With PET-MAD-S 1.6 (machine-learned potential), we obtain for Y$_2$Sc$_2$BiTe$_3$ (space group #65) a mean atomic volume of 28.0 A^3/atom.
Measurements on unstrained CuInTe2 (I-42d) find a volume of 29.33 Å³/atom (diffraction). With HSE, we obtain for chalcopyrite copper indium telluride (uniaxial strain ∥ [001]: -1.5%) a mean atomic volume of 30.4 A^3/atom.
With HSE, we obtain for MoPtAgAl (space group F-43m) a mean atomic volume of 15.7 A^3/atom.
With SOGGA11-X, we obtain for Cs2NaIrO6 (space group Fm-3m) a mean atomic volume of 16.6 A^3/atom.
Calculations on AlW$_4$Mo$_5$ (space group #123) with MS-PBEl yield a mean atomic volume of 15.6 A^3/atom.
Calculations on TaPd$_2$Cu (space group #69) with MACE-MPA-0 (machine-learned potential) yield a mean atomic volume of 14.9 A^3/atom.
In experiments on unstrained Ti3Ir (Pm-3n), the volume is 15.64 Å³/atom (diffraction). With GGA-PBEsol, we obtain for A15 Ti$_3$Ir (uniaxial strain ∥ [110]: +2.25%) a mean atomic volume of 15.3 A^3/atom.
With PET-OMat-S (machine-learned potential), we obtain for LiIn$_2$GaI$_4$ (space group #10) a mean atomic volume of 37.7 A^3/atom.
Calculations on USbBi (space group #129) with r²SCAN (remark: doubtful: the cells may be in different spin or electronic states, so their differences needn't come from the stated change) yield a mean atomic volume of 29.5 A^3/atom.
Calculations on Mg2ScTiIr2Zn2 (space group P-4m2) with GGA-PBEsol yield a mean atomic volume of 15.6 A^3/atom.
Measurements on unstrained NbSn2 (Fddd) find a volume of 22.12 Å³/atom (diffraction). With GGA-PBEsol, we obtain for NbSn$_2$ (space group #70) (biaxial ε$_∥$ = +1.6%, (001) plane) a mean atomic volume of 22.4 A^3/atom.
In the lab, BaLi2Si (Pmmn) shows a volume of 25.00 Å³/atom (diffraction). Calculations on BaLi2Si (space group P63/mmc) with GGA-PBEsol yield a mean atomic volume of 23.6 A^3/atom.
Calculations on In$_6$BAs$_7$ (space group #160) with GGA-PBEsol yield a mean atomic volume of 26.2 A^3/atom.
With r²SCAN, we obtain for Ba$_2$TaO$_4$ (space group #139) (uniaxial strain ∥ [001]: +1.6%) a mean atomic volume of 16.2 A^3/atom.
With HSE, we obtain for K$_2$Se$_5$ (potassium pentaselenide) (space group #12) (under 2 GPa) a mean atomic volume of 27.1 A^3/atom.
In the lab, CdTe (F-43m) shows a volume of 34.01 Å³/atom (diffraction). With GGA-PBEsol, we obtain for CdTe (cadmium telluride) a mean atomic volume of 34.2 A^3/atom.